First-principles data

1. trigonal K2Pb2AsSb (space group P3m1): MACE-MPA-0 (machine-learned potential) (remark: without LO-TO splitting) highest zone-center phonon 135 cm⁻¹
2. rhombohedral SrNi2TeO6 (space group R3), neutral vacancy on the Ni sublattice (site 2 of 2), 40 atoms per supercell: DFT (PBEsol) net spin moment of the cell 0.000 μB, largest spin moment on one atom 1.265 μB
3. orthorhombic SnGe3O8 (space group Pmmm): HSE06 hybrid DFT calculated widest gap near the Fermi level 3.217 eV, calculated gap between filled and empty levels 3.217 eV
4. orthorhombic Ca2Pd2Cu (100) (space group Immm), t_film = 8.5 Å: r2SCAN meta-GGA surface energy 1.05 J/m²
5. rhombohedral SrTiO3 (space group R3m): HSE06 hybrid DFT elastic constant C44 45.11 GPa, Poisson's ratio (Hill average) 0.301, longitudinal speed of sound in a polycrystal 6.793 km/s, transverse speed of sound in a polycrystal 3.625 km/s, elastic Debye temperature 528.5 K; vs lab value: SrTiO3 (Pm-3m): Debye temperature = 515 K (from heat capacity below 9 K, on a single crystal); SrTiO3 (perovskite structure, Pm-3m): longitudinal speed of sound = 8.03 km/s (polycrystal); SrTiO3 (perovskite, Pm-3m): Poisson's ratio = 0.226 (298 K, Hill average of single-crystal elastic constants, ultrasonic pulse), transverse speed of sound = 4.77 km/s (isotropic aggregate)
6. La3RhPt2In3 (space group P31m), neutral In vacancy, 27-atom cell: HISS density of states within about 0.4 eV of the Fermi level 0.569 states/eV per atom
7. trigonal GaAlPAs (11-20) (space group P3m1), t_film = 7.8 Å: r2SCAN meta-GGA ionization energy 5.73 eV
8. orthorhombic BaSrGe2 (space group Pmc21), K at the Ba position, 1 of 8 replaced: PET-MAD-S 1.6 (machine-learned potential) substitution energy 1.08 eV
9. monoclinic MgZn3SSe3 (010) (space group Cm), t_film = 8.0 Å: DFT (PBEsol) ionization energy 6.01 eV
10. tetragonal YInAl2N4 (space group I-4), neutral vacancy on the Y sublattice, 40 atoms per supercell: r2SCAN+rVV10 net spin moment of the cell 3 μB, largest spin moment on one atom 0.520 μB
11. tetragonal MgLa2Zn (space group P4/mmm): MACE-MPA-0 (machine-learned potential) (remark: without LO-TO splitting) highest zone-center phonon 178 cm⁻¹
12. monoclinic Hf2ZrTiSe8 (space group C2/m), 2D form, 1 monolayer: rev-vdW-DF2 electron affinity 5.48 eV
13. TaPd5Zn4 (space group P4/mmm), (110) surface, 8.0 Å film: r2SCAN meta-GGA mean distance to the nearest neighbour 2.624 Å, distance between the film's outermost nuclei 6.256 Å, shortest distance between two atoms 2.578 Å
14. trigonal MoZnInF6 (space group P312): DD-RSH-CAM calculated widest gap near the Fermi level 5.983 eV, calculated gap between filled and empty levels 5.983 eV, largest spin moment on one atom 2.058 μB
15. tetragonal CaRhNiSi2 (space group I-4m2), neutral Rh on the Si site, 25-atom cell, μ_i = μ_i(pure element): r2SCAN meta-GGA formation energy 1.39 eV
16. tetragonal Fe6PtPdNi4 (space group P4mm), Cu at the Ni position (site 3 of 4), dopant: Cu, 25%: mBEEF density of states within about 0.4 eV of the Fermi level 0.641 states/eV per atom, spin polarisation near the Fermi level -53.95 %, net spin moment of the cell 20.16 μB, largest spin moment on one atom 3.000 μB
17. Ti2Cr2AlC3 (space group P63/mmc), Mn substituting for Cr, 25% Mn: r2SCAN meta-GGA lattice constant a 2.988 Å, mean distance from the doped site to its 3 nearest neighbours 1.961 Å, change in volume per atom -1.158 %
18. tetragonal MgTiTa (space group P4/nmm): HSE06 hybrid DFT calculated band gap 0.00 eV
19. NpPd2Ge2 (space group I4/mmm), (100) surface, 4.1 Å film: r2SCAN meta-GGA work function 4.36 eV
20. β-LiFePO4, neutral vacancy on the O sublattice (3-fold site), 28-atom cell, μ_i = μ_i(pure element): HSE06 hybrid DFT (remark: doubtful: it includes the strain energy of another functional's geometry) formation energy 4.79 eV
21. CuAl2-type Ta2Ni, Ti at the Ni position, 1 of 8 replaced: HSE06 hybrid DFT density of states within about 0.4 eV of the Fermi level 0.675 states/eV per atom
22. tetragonal HfTi2N3 (space group P4/nmm): MS1 density of states within about 0.4 eV of the Fermi level 0.375 states/eV per atom
23. tetragonal La3Cu (110) (space group P4/mmm), t_film = 5.1 Å: optB88-vdW density of states within about 0.2 eV of the Fermi level 1.425 states/eV per atom
24. Mo2SSe2Te, O substituting for S in a sheet, 1 in 6: HISS calculated widest gap near the Fermi level 1.829 eV, calculated gap between filled and empty levels 1.829 eV